According to r²SCAN, Al3 Ir2 Pd1 Sc3 (P6̄2m) has a rigidity modulus of 26.3 GPa, a Young's modulus of 74.1 GPa, a Poisson coefficient of 0.41, a mass density of 7.59 g/cm³, a modulus of hydrostatic compression of 137 GPa and an A_U of 3.2.
According to r²SCAN, Zn3OF4 (Cc) has a rigidity modulus of 27.1 GPa, a Young's modulus of 74.7 GPa, a Poisson coefficient of 0.38, a mass density of 5.15 g/cm³, a modulus of hydrostatic compression of 99.9 GPa and an A_U of 0.53.
According to r²SCAN, H5 K1 O8 P2 (P2₁/c) has a rigidity modulus of 8.9 GPa, a Young's modulus of 23.0 GPa, a Poisson coefficient of 0.29, a mass density of 2.13 g/cm³, a modulus of hydrostatic compression of 18.0 GPa and an A_U of 0.67.
According to r²SCAN, alpha-yttrium disilicate (P1̄) has a rigidity modulus of 55.8 GPa, a Young's modulus of 148 GPa, a Poisson coefficient of 0.32, a mass density of 4.37 g/cm³, a modulus of hydrostatic compression of 135 GPa and an A_U of 1.1. Experimentally, it has a density of 4.18 g/cm³ (α, theoretical (X-ray) density). Experimentally, Y2Si2O7 (C2/m) has a shear modulus of 65 GPa and a Poisson's ratio of 0.32. Experimentally, Y2Si2O7 (beta (type C), C2/m) has a Young's modulus of 188 GPa (ceramic, 300 K, nanoindentation). Experimentally, Y2Si2O7 (γ, P21/c) has a bulk modulus of 112 GPa (ceramic).